Simulation summary

Q: What does r2SCAN+U give for KNa2CrO4 (space group #121)?
A: The formation energy is -2.0 eV atom⁻¹.

Task: estimate the r2SCAN+rVV10 result for Ni3Te2 (space group #11).
Answer: formation energy -0.2 eV atom⁻¹

Q: What does r2SCAN+rVV10 give for K2AuP (space group Cmcm)?
A: The formation energy is -0.6 eV atom⁻¹.

Q: What does HSE06+D3 give for NaInS2 (space group R-3m)?
A: The formation energy is -1.1 eV atom⁻¹.

Task: estimate the r2SCAN+rVV10 result for KBa4O5 (space group #71).
Answer: formation energy -2.5 eV atom⁻¹

Task: estimate the r²SCAN result for Sc5O (space group #15).
Answer: formation energy -1.0 eV atom⁻¹

Task: estimate the HSE06+D3 result for K4HgAs2 (space group #166).
Answer: formation energy -0.5 eV atom⁻¹

Q: What does r²SCAN give for RbSc2Cl6 (space group #12)?
A: The formation energy is -2.4 eV atom⁻¹.

Q: What does r²SCAN give for Ba24W7O42(SO6) (space group #225)?
A: The formation energy is -2.8 eV atom⁻¹.

Task: estimate the r²SCAN result for Co8AuGe8Te7 (space group P1).
Answer: formation energy 0.0 eV atom⁻¹

Q: What does r2SCAN+rVV10 give for YInTe3 (space group #12)?
A: The formation energy is -1.0 eV atom⁻¹.

Task: estimate the r2SCAN+rVV10 result for Ca2AlNbO6 (space group #225).
Answer: formation energy -3.3 eV atom⁻¹

Q: What does r²SCAN give for Ho3ZnN (space group #62)?
A: The formation energy is -1.0 eV atom⁻¹.

Q: What does HSE06 give for HfVO4 (space group #13)?
A: The formation energy is -3.1 eV atom⁻¹.

Measurements on CaSi2O5 (P-1) find a formation enthalpy of -2483 kJ/mol, or -3.217 eV per atom (by high-temperature oxide melt calorimetry).
Q: What does r²SCAN give for triclinic CaSi2O5?
A: The formation energy is -3.1 eV atom⁻¹.

Task: estimate the r²SCAN result for Sr15MgNb8O24N8 (space group #8).
Answer: formation energy -2.7 eV atom⁻¹

Q: What does HSE06 give for Ge2VO6 (space group C2/c)?
A: The formation energy is -1.9 eV atom⁻¹.

Q: What does r2SCAN+rVV10 give for Rb2MnH6 (space group Fm-3m)?
A: The formation energy is -0.2 eV atom⁻¹.

Q: What does r²SCAN give for KCa26O27 (space group #225)?
A: The formation energy is -3.1 eV atom⁻¹.

Task: estimate the HSE06 result for CaAs3 (space group #12).
Answer: formation energy -0.6 eV atom⁻¹

Task: estimate the r²SCAN result for Sr8Y3Cu8ZrNb4O32 (space group Cm).
Answer: formation energy -2.6 eV atom⁻¹

Q: What does optB86b-vdW give for Ba3Sc2O6 (space group #139)?
A: The formation energy is -3.3 eV atom⁻¹.

Task: estimate the r²SCAN result for spinel Lu2CdSe4.
Answer: formation energy -1.7 eV atom⁻¹

Q: What does HSEsol give for ZnIn2SnP4 (space group I-42m)?
A: The formation energy is -0.3 eV atom⁻¹.